Computed values

Task: estimate the PET-OMat-S (machine-learned potential) result for Nb3W4 (space group Cm) (+4.5% shear, axes [010] and [001]).
Answer: strain energy per atom 9.412 meV/atom and shear stress 4.004 GPa

Q: What does DFT (PBEsol) give for Ta2O5 (space group Cmmm) (+0.8% uniaxial strain along [100])?
A: The directionally averaged hole effective mass (harmonic mean) is 2.162 m₀.

Task: estimate the r2SCAN meta-GGA result for Pt2Pd3Ge2V3 (space group P3m1).
Answer: N(E) within ~0.2 eV of EF 0.811 states/eV per atom, spin polarisation in the vicinity of the Fermi level 37.75 % and max. atomic spin moment ms 2.350 Bohr magnetons

Task: estimate the DFT (PBE) result for FeCoNi2B4 (space group Pmm2) (Pmm2 atomic arrangement with 40% mixed pairs).
Answer: N(E) within ~0.4 eV of EF 0.449 states/eV per atom, spin polarisation in the vicinity of the Fermi level -3.41 %, max. atomic spin moment ms 1.150 Bohr magnetons and relative energy vs. the Pmm2 ordering with 60% heteroatomic pairs -1.632 meV/atom

Task: estimate the PBE+U result for Gd5Ni9As4P3 (space group P-6).
Answer: atomic volume 16 Å³ per atom

Q: What does PET-MAD-S 1.6 (machine-learned potential) give for a sheet of WMoSe4 (+1.5% uniaxial strain in its plane, at right angles to a shortest lattice vector)?
A: The strain energy per atom is 2.323 meV/atom and the σ2D (uniaxial, tensile positive) is 1.553 N/m.

Q: What does DFT (PBEsol) give for CoNi (space group Pm-3m)?
A: The D_calc is 9.284 g/cm^3, the mean NN distance is 2.391 Å, the a is 2.761 Å and the shortest Ni nearest-neighbor distance is 2.391 Å.

Task: estimate the RPBE result for Mn2SbAs (space group P-6m2).
Answer: net spin moment 1.6 μ_B/atom

Q: What does MACE-MPA-0 (machine-learned potential) give for Hg2SeTe (space group R3m) (at 1.5 GPa) (remark: without LO-TO splitting)?
A: The highest phonon wavenumber at q = 0 (without LO–TO splitting) is 145 cm-1.

Task: estimate the vdW-DF-C09 result for LaAg2In (space group Fm-3m).
Answer: atomic volume 23 Å³ per atom
In the lab, LaAg2In (Fm-3m) shows a volume of 22.90 Å³/atom (diffraction).

Q: What does PET-OMAD-S (machine-learned potential) give for InBN2 (space group I-42d)?
A: The E_f is -0.4 eV atom⁻¹.

Q: What does SevenNet-0 (machine-learned potential) give for MgZn2O3 (space group Imm2)?
A: The atomic volume is 12 Å³ per atom.